Within WC, ScZrFeGe2 [C2/m] (remark: doubtful: it includes the strain energy of another functional's geometry) is found to have a formation energy of -0.72 eV per atom.

Bi4CuPd3Sr2 [P-4m2] (-0.8% uniaxial strain along [100]) was studied in HISS, where its calculated band gap equals 0.00 eV.

Within hybrid DFT (HSE06), MoZn2O4 [C2/c] is found to have a calculated band gap of 1.12 eV.

In experiments on CuCrO2 (P63/mmc), the volume is 10.92 Å³/atom (diffraction). CuCrO2 [P63/mmc] (spins parallel) was studied in DFT (r2SCAN), where its volume equals 11.0 Å³ per atom.

Within evGW@r2SCAN, Sn2Pb4S3Se3 [Cm] (remark: doubtful) is found to have a calculated smallest direct gap of 0.152 eV.

InNiTlF6 [P312] (on the lattice of TlNiGaF6) was studied in DD-RSH-CAM, where its calculated band gap equals 6.60 eV.

Within r2SCAN+rVV10, Ge2H7NS [Cc] is found to have a mean electron effective mass of 0.59 electron masses.

CI2Se4 [Pna21] was studied in HSE06+D3, where its calculated band gap equals 2.34 eV.

CaSr5O6 [C2/m] was studied in DD-RSH-CAM, where its calculated band gap equals 6.27 eV.

ZrC12 [Fm-3m] was studied in r2SCAN+rVV10+SOC, where its volume equals 7.1 Å³ per atom.

Within DFT (r2SCAN), SrBa2I6 [P-62m] (+0.8% uniaxial strain along [11-20]) is found to have an energy relative to the unstrained cell of 0.169 meV/atom and a uniaxial stress, positive in tension of 0.184 GPa.

Within DFT-PBEsol, CoAu2MgC [P4/mmm] is found to have a transverse speed of sound in a polycrystal of 1.672 km/s and an elastic Debye temperature of 233.7 K.

AgLaSbF [P4/nmm] was studied in DFT-PBEsol, where its formation energy equals -1.80 eV per atom.

Within hybrid DFT (HSE06), Rb2SiAsP [Ima2] (on the lattice of K2SiAsP) is found to have a calculated band gap of 1.89 eV.

Within DFT (LDA), Zr2HfS5Te [P1] (P1 order with 44% unlike pairs) is found to have a calculated band gap of 0.58 eV.

In the lab, C4H14Cl2CoN2O6 (P21/c) shows a = 9.533 Å (120 K, X-ray diffraction, on the paper's own axes). Within DFT-PBEsol, C4H14Cl2CoN2O6 [P21/c] is found to have a lattice constant a of 9.514 Å, a lattice constant b of 6.743 Å, a lattice constant c of 10.62 Å, a density of 1.822 g/cm³, a mean distance to the nearest neighbour of 1.174 Å and a β of the conventional cell of 122.3 °.

R-phase TiNi [P-3] (-2% biaxial strain in the (0001) plane) was studied in DFT (r2SCAN), where its density of states within about 0.4 eV of the Fermi level equals 1.024 states/eV per atom, its energy relative to the unstrained cell equals 5.779 meV/atom and its mean in-plane stress, positive in tension equals -3.632 GPa.

Within DFT (r2SCAN), HfTiZr4Ga4 [P4/m] is found to have a spin polarisation near the Fermi level of -7.31 % and a largest spin moment on one atom of 1.308 μB.

Within hybrid DFT (HSE06), Ga2CoIr2FeHf2 [P-4m2] is found to have a lowest optical phonon at the zone centre (negative if imaginary) of 112.8 cm⁻¹.

YCd2SrTe4 [Imma] (Imma order with 46% unlike pairs) was studied in DFT (r2SCAN) (remark: doubtful: the average over energy may be far from the value at the Fermi level itself, and can even change the other way), where its density of states within about 0.4 eV of the Fermi level equals 0.378 states/eV per atom.

Experimentally, C20H8S2 (P21/c) has a = 9.659, b = 4.373 Å (single crystal, 173 K, single-crystal X-ray diffraction, on the paper's own axes). Within r2SCAN+D3(BJ), C20H8S2 [P21/c] (at 4.5 GPa) (remark: doubtful: two programs disagree under rVV10) is found to have a lattice constant a of 9.488 Å.

Within MACE-MPA-0 (machine-learned potential), Pt2Ta3 [I4/mmm] is found to have a formation energy of -0.51 eV per atom.

Al3InP3As [P3m1] was studied in DFT (r2SCAN), where its volume equals 22.3 Å³ per atom.

CoBaSe2O8 [R-3] (spins 120° spiral) was studied in DFT (r2SCAN), where its net magnetic moment equals 0.00 μB per atom.